Q: What does PBE give for the (11-20) surface of V2CSi [R-3m] (4.3 Å film)?
A: The work function Φ is 4.0 eV.

Task: estimate the LDA result for a free-standing 2D crystal of 3R-niobium disulfide (2 layers).
Answer: work function Φ 6.4 eV

Q: What does r2SCAN give for a slab model of the (0001) surface of ruthenium (about 13 Å thick, with Pt for the outermost Ru)?
A: The work function Φ is 5.5 eV.

Task: estimate the PBEsol result for a Cl-on-Te substitution in a sheet of copper monotelluride (6.25% Cl) (remark: doubtful).
Answer: work function Φ 4.6 eV

Task: estimate the PBEsol result for a (001) slab of iridium (9.6 Å film).
Answer: work function Φ 5.7 eV
Experiment gives it a work function of 5.67 eV (fcc, single crystal, (001) face).

Q: What does PBE give for a (010) slab of orthorhombic Ca2AgSi [Amm2, no. 38] (3.9 Å film)?
A: The work function Φ is 2.4 eV.

Q: What does LDA give for a sheet of MoReS4 [C2/m] (1 layer)?
A: The work function Φ is 4.8 eV.

Task: estimate the PBE+D3(BJ) result for a sheet of ReSTe [P63mc] (2 layers) (remark: doubtful).
Answer: work function Φ 3.8 eV

Q: What does PBE give for a slab model of the (100) surface of indium bismuthide (about 12 Å thick, with Sb for the outermost Bi)?
A: The work function Φ is 4.2 eV.

Q: What does PBEsol give for the (11-20) surface of PtCoOSe [R3m] (4.6 Å film)?
A: The work function Φ is 5.1 eV.

Q: What does PBE give for a (001) slab of monoclinic Cr3Te4 [C2/m, no. 12] (12.3 Å film)?
A: The work function Φ is 4.8 eV.
When Cr3Te4 (C2/m) is measured, the work function is 5.49 eV (film, 7 nm, synchrotron photoemission).

Q: What does LDA give for a (110) slab of tetragonal YInN2 [P4/mmm, no. 123] (7.2 Å film)?
A: The work function Φ is 4.1 eV.

Task: estimate the PBEsol result for a (110) slab of CsCl-type TaMo (9.0 Å film).
Answer: work function Φ 4.7 eV

Q: What does LDA give for the (100) surface of WTiO4 [I-4m2] (5.9 Å film)?
A: The work function Φ is 4.6 eV.

Task: estimate the LAK result for a (11-20) slab of tr6-calcium digermanide (4.0 Å film).
Answer: work function Φ 3.9 eV

Task: estimate the PBE result for a (11-20) slab of NiAs-type chromium antimonide [P6_3/mmc, no. 194] (4.0 Å film).
Answer: work function Φ 5.1 eV

Q: What does optB86b-vdW give for a (100) slab of orthorhombic TiNiGeV [Pmn2_1, no. 31] (8.4 Å film)?
A: The work function Φ is 4.6 eV.

Task: estimate the PBE result for a slab model of the (111) surface of rhodium metal (about 9 Å thick).
Answer: work function Φ 5.1 eV

Q: What does PBE give for a (001) slab of rock-salt silicon carbide [Fm-3m, no. 225] (4.1 Å film)?
A: The work function Φ is 4.6 eV.
When SiC (6H, P63mc) is measured, the work function is 4.7 eV (300 K, n-type).

Task: estimate the PBE result for a slab model of the (100) surface of Ca3Hg2 (about 8 Å thick).
Answer: work function Φ 3.0 eV

Task: estimate the rev-vdW-DF2 result for the (0001) surface of TaGe2 [P6222] (6.7 Å film).
Answer: work function Φ 4.5 eV

Task: estimate the PBE result for a (11-20) slab of hcp thallium (8.6 Å film).
Answer: work function Φ 3.5 eV
In the lab, Tl (P63/mmc) shows a work function of 3.84 eV (compiled value for the polycrystalline element).

Q: What does PBEsol give for a (001) slab of monoclinic CoCu [P2/m, no. 10] (22.3 Å film)?
A: The work function Φ is 5.0 eV.

Task: estimate the PBE result for a (100) slab of orthorhombic PtPdSi2 [Pmn2_1, no. 31] (3.5 Å film).
Answer: work function Φ 4.8 eV

Q: What does r2SCAN give for a (110) slab of monoclinic Ni3Sn4 [C2/m, no. 12] (7.6 Å film)?
A: The work function Φ is 4.6 eV.

Task: estimate the LDA result for a (100) slab of monoclinic Fe2GaAs [P2_1, no. 4] (9.1 Å film) (remark: doubtful).
Answer: work function Φ 4.7 eV

Q: What does PBEsol give for a (110) slab of tetragonal MoNi [P4/mmm, no. 123] (11.1 Å film)?
A: The work function Φ is 4.4 eV.

Task: estimate the r2SCAN result for a (0001) film of Pt2Ga3 (about 10 Å thick, with In for the outermost Ga).
Answer: work function Φ 3.7 eV

Task: estimate the PBE result for a (001) slab of monoclinic ordered W0.4Mo0.6 [C2/m, no. 12] (8.1 Å film).
Answer: work function Φ 4.1 eV

Task: estimate the LDA result for a slab model of the (0001) surface of lithium metal (about 10 Å thick, with Ag for the outermost Li).
Answer: work function Φ 4.4 eV

Task: estimate the optB88-vdW result for P substituting for Te (site 2 of 4) in a sheet of WMoTe4 (12.5% P) (remark: doubtful).
Answer: work function Φ 4.7 eV

Task: estimate the WC result for a (311) slab of fcc magnesium (8.1 Å film).
Answer: work function Φ 3.7 eV
In the lab, Mg (phase not stated) shows a work function of 3.66 eV (relatively uncertain value, photoemission).